SevenNet-l3i5 (machine-learned potential) run on CaLa2InO in P4/mmm, neutral indium-on-lanthanum antisite, 30-atom cell, from the pure elements finished: formation energy = 1.0 eV
HSE06 run on InGa2AlP4 in P3m1, (11-20) surface, 5.9 Å film finished: ionization potential = 6.1 eV
r2SCAN run on NaYCoWO6 in P21, neutral yttrium-on-tungsten antisite, 40-atom cell, from the pure elements finished: formation energy = 0.0 eV
HSEsol run on ordered Hg0.6Zn0.4Se0.4Te0.6 (010) surface in Cm, 6.5 Å film finished: ionization potential = 5.6 eV
optPBE-vdW run on ordered In0.2Al0.8As0.8Sb0.2 in Cm finished: electron effective mass = 0.06 m_e
HISS run on Ti3VC2 in P63/mmc, neutral interstitial nitrogen, 48-atom cell (remark: doubtful: the cells may differ in a second way, such as a distortion that only some of them made, so their differences needn't come from the stated change) finished: density of states within about 0.4 eV of the Fermi level = 0.365 states/eV per atom
r2SCAN run on Mn5B3 in Fmmm finished: density of states within about 0.4 eV of the Fermi level = 0.435 states/eV per atom, spin polarisation near the Fermi level = 32.78 %, largest spin moment on one atom = 2.314 μB
r2SCAN run on Mg3LaAl8 in P3, neutral vacancy on the aluminum sublattice (site 1 of 4), 36-atom cell finished: density of states within about 0.4 eV of the Fermi level = 0.421 states/eV per atom
HISS run on Ta3In in Pm-3n, neutral Ta vacancy, 32-atom cell finished: density of states within about 0.4 eV of the Fermi level = 0.824 states/eV per atom
HSE06 run on RhMn3Se8 in P-3m1 (remark: doubtful: it includes the strain energy of another functional's geometry) finished: formation energy = -0.5 eV/atom
r2SCAN run on cubic perovskite SrTiO3, calcium substitutional on titanium, 1 in 8 finished: net spin moment of the cell = 2 μB, largest spin moment on one atom = 0.131 μB
PBEsol run on chalcopyrite AgGaSe2 in I-42d finished: shear modulus (Hill average) = 18.18 GPa, Young's modulus (Hill average) = 49.68 GPa, elastic constant C11 = 80.15 GPa, elastic constant C12 = 55.30 GPa, elastic constant C13 = 53.74 GPa, elastic constant C33 = 72.69 GPa [experiment: C11 80.1 GPa (inelastic neutron scattering), C12 51.6 GPa (inelastic neutron scattering), C13 52.6 GPa (inelastic neutron scattering), C33 70.7 GPa (inelastic neutron scattering)]
r2SCAN run on K2HgTe2 in Ibam, bismuth substitutional on tellurium, 1 in 12 finished: net spin moment of the cell = 1 μB, largest spin moment on one atom = 0.396 μB
LDA run on SrBiO2Br (110) surface in P21/m, 10.8 Å film finished: ionization potential = 6.3 eV
PBEsol run on Sr2PtH6 in Cmce, neutral native hydrogen interstitial, 36-atom cell, from the pure elements (remark: doubtful: it relaxed to a cell whose proportions differ from the given one's by over 8%) finished: formation energy = 1.0 eV
PBEsol run on PdCuAgAu5 in C2/c (remark: doubtful: it relaxed to a cell whose proportions differ from the given one's by over 8%) finished: volume = 16 Å³/atom
r2SCAN+SOC run on La3Si2C2 (100) surface in I4/mmm, 9.5 Å film (remark: doubtful: it includes the strain energy of another functional's geometry) finished: surface energy = 1.3 J/m2
HSE06 run on Sc3NO3 in P21/m finished: calculated widest gap near the Fermi level = 2.444 eV, calculated gap between filled and empty levels = 2.444 eV
r2SCAN run on SrAg6Sn2 in P4/mmm, Pb substituting for Ag (14-fold site), 1 in 24 finished: lattice constant a = 4.687 Å, lattice constant c = 9.192 Å, mean distance from the doped site to its 14 nearest neighbours = 3.096 Å, change in volume per atom = 1.469 %
r2SCAN run on Pd9Au2Ag in P4/mmm, neutral N interstitial, 24-atom cell, from the pure elements finished: formation energy = 2.5 eV
PBEsol run on YAu2Al2 in I4/mmm, (100) surface, 8.2 Å film finished: surface energy = 1.4 J/m2
r2SCAN+D3(BJ)-ATM run on KScTi2O6 (001) surface in C2/c, 5.9 Å film finished: surface energy = 0.6 J/m2
r2SCAN run on β-TaNO in P21/c, Ca substituting for Ta, 1 in 8 finished: lattice constant a = 5.215 Å, lattice constant b = 4.891 Å, lattice constant c = 5.323 Å, mean distance from the doped site to its 7 nearest neighbours = 2.339 Å, change in volume per atom = 4.004 %
HSE06 run on Ti6WIr5 (010) surface in Cmmm, 6.4 Å film finished: work function = 4.6 eV
HSE06 run on SrAu8Ag3 in Cm finished: density of states within about 0.4 eV of the Fermi level = 0.239 states/eV per atom
PBEsol run on AuSnBi (11-20) surface in P3m1, 6.3 Å film finished: mean distance to the nearest neighbour = 2.806 Å, distance between the film's outermost nuclei = 5.127 Å, shortest distance between two atoms = 2.758 Å
LDA run on KH in Fm-3m, neutral vacancy on the potassium sublattice, 32-atom cell, K-rich (remark: doubtful: it includes the strain energy of another functional's geometry) finished: formation energy = 3.4 eV
PBEsol run on Nb7Ru (100) surface in I4/mmm, 11.4 Å film (remark: doubtful) finished: density of states within about 0.2 eV of the Fermi level = 0.853 states/eV per atom
BLYP run on YScAl2N4 in R3m, Pb substituting for Y, 1 in 4 finished: calculated widest gap near the Fermi level = 0.273 eV, calculated gap between filled and empty levels = 0.000 eV
r2SCAN run on ZnIn3AsTe4 in P1, gallium substitutional on zinc, 1 in 4 (remark: doubtful) finished: substitution energy = 1.0 eV
EAM (force field) run on Fe3Al in Immm finished: bulk modulus = 146 GPa [experiment: Fe3Al (Fm-3m): bulk modulus 147 GPa (sound velocities)]
PBEsol run on TaRuCo2 in I4/mmm finished: density of states within about 0.4 eV of the Fermi level = 1.058 states/eV per atom